formula & space group & case & functional & remark & result & expt. \\
\hline
Fe2O7Sr3 & I4/mmm, tetragonal & - & r2SCAN+U & - & highest magnetic moment on any atom 3.48 Bohr magnetons; magnetic polarization J 0.62 T; magnitude of the spin polarization at the Fermi level 100 %; energy advantage of parallel spin alignment over the best alternative arrangement 1 meV per magnetic atom & ordered moment 3.58 μB (for Fe, give or take 0.11, the in-plane moment of an elliptical helix, smaller along c, at 10 K, by neutron diffraction, on a single crystal) \\
platinum tetrafluoride & I41/a, tetragonal & no spin & r²SCAN & - & ΔEf -1.34 eV atom⁻¹ & PtF4 (Fdd2): formation enthalpy -681.2 kJ/mol (at 298 K, by solution calorimetry) \\
Co2LiS2 & P-4m2, tetragonal & - & r²SCAN & the magnetic order is undecided & highest magnetic moment on any atom 2.22 Bohr magnetons; magnetic polarization J 0.00 T; magnitude of the spin polarization at the Fermi level 0.0 %; energy advantage of parallel spin alignment over the best alternative arrangement -3 meV per magnetic atom & - \\
germanium dioxide & P-3m1, trigonal & - & r2SCAN+rVV10 & - & magnetic moment per atom 0.00 μ_B/atom & - \\
LaVN2 & P4/mmm & - & GGA-PBE & - & highest magnetic moment on any atom 0.51 Bohr magnetons; magnetic polarization J 0.00 T; magnitude of the spin polarization at the Fermi level 0.0 %; energy advantage of parallel spin alignment over the best alternative arrangement -12.9 meV per magnetic atom & - \\
sodium hexafluorozirconate & P-62m, hexagonal & - & r²SCAN & - & density 4.14 g cm⁻³; decomposition energy (negative if stable) 16 meV atom⁻¹; cohesive energy of the solid 5.09 eV atom⁻¹ & - \\
BeCa2La2N4 & I4/mmm, tetragonal & - & HSE & - & computed band-gap energy 1.13 eV & - \\
LaY3O6 & R-3m & - & r²SCAN & - & magnetic moment per atom 0.00 μ_B/atom & - \\
AsCo2O5 & C2/c, monoclinic & - & r2SCAN+U & - & volume per atom 11.4 A^3/atom & - \\
Fe(SO4)F & C2/c & - & GGA-PBE & - & magnetic moment per atom 0.00 μ_B/atom & - \\
zincblende copper(I) chloride & F-43m, cubic & - & AFQMC on cohesion (against r2SCAN) & - & change in cohesive energy on going from DFT to auxiliary-field QMC 0.03 eV atom⁻¹ & - \\
Ni4O8Sr & R-3m, rhombohedral & - & r2SCAN+U & - & highest magnetic moment on any atom 1.68 Bohr magnetons; magnetic polarization J 0.00 T; energy advantage of parallel spin alignment over the best alternative arrangement -3 meV per magnetic atom & - \\
Ac2Na2O10V3 & I4mm, tetragonal & - & r2SCAN+U & the magnetic order is undecided & highest magnetic moment on any atom 1.02 Bohr magnetons; magnetic polarization J 0.00 T; magnitude of the spin polarization at the Fermi level 0.0 %; energy advantage of parallel spin alignment over the best alternative arrangement -8 meV per magnetic atom & - \\
aluminum oxyfluoride & Pnma, orthorhombic & - & HSE & - & computed minimum vertical gap between the valence and conduction bands 7.30 eV; density 3.40 g cm⁻³; decomposition energy (negative if stable) 76 meV atom⁻¹ & - \\
Gd3NTl & Pm-3m, cubic & - & r²SCAN & - & density 9.91 g cm⁻³; decomposition energy (negative if stable) -67 meV atom⁻¹; cohesive energy of the solid 4.80 eV atom⁻¹; density of states at the Fermi level 0.30 per eV per atom & - \\
calcium metatantalate & C2/m, monoclinic & - & GGA-PBE & - & magnetic moment per atom 0.00 μ_B/atom & - \\